When unstrained Cu1 S2 (P21) is measured, the volume is 15.46 Å³/atom (293 K, diffraction). Cu1 S2 (space group #58) (uniaxial strain ε = +1% along [100]) was studied in PBE, where its volume equals 16.8 Å³ per atom. Nb1 O6 Pb2 Sb1 (space group #25) was studied in r2SCAN, where its volume equals 16.2 Å³ per atom. ordered Sn0.1Si0.4Ge0.5 (space group #8) (uniaxial strain ε = +1.6% along [001]) was studied in PET-OMAD-S (machine-learned potential), where its volume equals 22.7 Å³ per atom. RuCu2Al (space group F-43m) was studied in revPBE, where its volume equals 13.2 Å³ per atom. Within SevenNet-0 (machine-learned potential), Pb2LaTaO6 (space group Amm2) is found to have a volume of 18.5 Å³ per atom. Mg1 N4 Si2 Zn1 (space group #4) (+1.5% (001) biaxial strain) was studied in PBEsol, where its volume equals 10.7 Å³ per atom. Within LDA, S5 Ta1 V1 (space group #6) (under 3 GPa pressure) is found to have a volume of 18.1 Å³ per atom. Within MACE-MPA-0+D3(BJ) (machine-learned potential), Hf1 O9 Pb3 Ti2 (space group #65) is found to have a volume of 13.0 Å³ per atom. Within Stillinger-Weber (force field), Cd1 S2 Se2 Zn3 (space group #160) is found to have a volume of 22.5 Å³ per atom. Within GFN1-xTB (tight binding), 4H-GeC (space group P63mc) (+2% biaxial strain in the (0001) plane) is found to have a volume of 12.8 Å³ per atom. Ag1 Ba1 Ge1 Li1 Se4 (space group #82) (uniaxial strain ε = +1% along [001]) was studied in PBEsol, where its volume equals 25.5 Å³ per atom. Within PBEsol, C5 Hf4 V1 (space group #166) is found to have a volume of 11.5 Å³ per atom. Within PET-OMAD-S+D3(BJ) (machine-learned potential), As2 Pb1 Sn1 (space group #160) (under 1 GPa pressure) is found to have a volume of 30.2 Å³ per atom. Experiment gives unstrained Te1 Zn1 (F-43m) a volume of 28.08 Å³/atom (diffraction). Te1 Zn1 (space group #181) (+0.75% (0001) biaxial strain) was studied in LDA, where its volume equals 24.9 Å³ per atom. Within PBEsol, Bi2 Re3 S3 (space group #189) is found to have a volume of 19.2 Å³ per atom. In the lab, MgO (Fm-3m) at ambient pressure shows a volume of 9.34 Å³/atom (diffraction). Within SCAN, B4 MgO (under 3 GPa pressure) is found to have a volume of 10.7 Å³ per atom. F3 Pd4 S5 (space group #44) (under 3 GPa pressure) was studied in PBEsol, where its volume equals 15.9 Å³ per atom. Fe1 Mn1 Ni6 (space group #123) (+1.6% (001) biaxial strain) was studied in MACE-MPA-0 (machine-learned potential), where its volume equals 11.4 Å³ per atom. In experiments on CuGaO2 (R-3m), the volume is 11.32 Å³/atom (diffraction). CuGaO2 (space group P3m1) was studied in PBEsol, where its volume equals 11.9 Å³ per atom. Within optB88-vdW, Bi2 O2 S1 (space group #166) is found to have a volume of 19.7 Å³ per atom. Within PBE, TmMn6Sn4Ge2 (space group P6/mmm) is found to have a volume of 16.5 Å³ per atom. C1 Mn1 S1 V1 (space group #156) was studied in PET-OMat-S (machine-learned potential), where its volume equals 11.3 Å³ per atom. When Y2Si2O7 (P21/m) is measured, the volume is 12.79 Å³/atom (diffraction). Within r2SCAN+rVV10, Y2Si2O7 (space group P21/m) is found to have a volume of 12.7 Å³ per atom. MgFeGa4O8 (space group F-43m) (at 9 GPa) was studied in SevenNet-0 (machine-learned potential), where its volume equals 10.4 Å³ per atom.